GaAlSc2O6 (R3, no. 146) was studied in PBE, where its calculated band gap equals 4.26 eV.
zincblende zinc oxide was studied in PBE, where its shear modulus (Hill average) equals 40.72 GPa, its Young's modulus (Hill average) equals 110.6 GPa, its elastic constant C11 equals 157.4 GPa, its elastic constant C12 equals 116.8 GPa, its elastic constant C44 equals 64.68 GPa and its Poisson's ratio (Hill average) equals 0.358. Experimentally, ZnO (P63mc) has a Young's modulus of 122 GPa (single crystal) and a Poisson's ratio of 0.34. Experimentally, ZnO (zincite, P63mc) has a shear modulus of 46.8 GPa (single crystal, 298 K).
The H_O defect (site 1 of 2) in InCu2ScO4 (C2/m, no. 12) (-0.75% biaxial strain in the (001) plane (indexed on the ordered cell), 1 in 16) was studied in PBEsol, where its lattice constant a equals 11.47 Å, its lattice constant b equals 3.229 Å, its lattice constant c equals 5.754 Å, its mean distance from the doped site to its nearest neighbour equals 1.530 Å and its change in volume per atom equals 0.842 %.
Mg2Hg2Se2TeS (Pm) was studied in PBE, where its mean distance from Te to its 4 nearest neighbours equals 2.792 Å and its mean distance from S to its 4 nearest neighbours equals 2.602 Å.
Within PET-MAD-S 1.6 (machine-learned potential), PdBi (P63/mmc, no. 194) is found to have a formation energy of -0.30 eV/atom.
the (100) Si3CGe2 surface (I-4m2, no. 119) (9.1 Å thin film) was studied in PBEsol, where its mean distance to the nearest neighbour equals 2.146 Å, its distance between the film's outermost nuclei equals 8.570 Å and its shortest distance between two atoms equals 1.852 Å.
Within r2SCAN+rVV10, the (100) CoYSrO4 surface (I4mm, no. 107) (5.5 Å thin film) (remark: doubtful: it includes the strain energy of another functional's geometry) is found to have a surface energy of 1.80 J/m2.
Within GW (G0W0 from PBE), CdBeO2 (Pmn21, no. 31) is found to have a calculated band gap of 2.04 eV.
The Au_Pt defect in PtRhW6 (P4/mmm, no. 123) (1-in-4 replacement) was studied in PBE, where its density of states within about 0.4 eV of the Fermi level equals 0.823 states/eV per atom.
the (11-20) sodium yttrium sulfide surface (R-3m, no. 166) (5.9 Å thin film) was studied in PBEsol, where its ionization potential equals 4.53 eV.
In4Ga4Sb7As (Pm) was studied in PET-MAD-S 1.6 (machine-learned potential), where its volume equals 31.2 Å³/atom.
Within PBEsol, lithium orthovanadate (Pmn21, no. 31) is found to have a lattice constant a of 6.294 Å, a lattice constant b of 5.423 Å, a lattice constant c of 4.923 Å, a density of 2.683 g/cm³, a mean distance to the nearest neighbour of 1.805 Å and a mean distance from V to its 4 nearest neighbours of 1.718 Å. Measurements on it find a = 6.336, b = 5.456, c = 4.96 Å (powder X-ray diffraction, on the paper's own axes).
Within PBEsol+D3(BJ), Al4As3P (P-43m, no. 215) is found to have an electron effective mass of 0.29 m_e.
Within MACE-MPA-0 (machine-learned potential), a nanosheet of Mo3SeS2Te3 is found to have a formation energy of -0.53 eV/atom.
Ga2In2P3As (R3m, no. 160) was studied in mBJ, where its calculated widest gap near the Fermi level equals 1.106 eV and its calculated gap between filled and empty levels equals 1.106 eV.
Within PET-OMat-S (machine-learned potential), the (001) Mo3Nb2 surface (C2/m, no. 12) (13.7 Å thin film) is found to have a surface energy of 2.70 J/m2.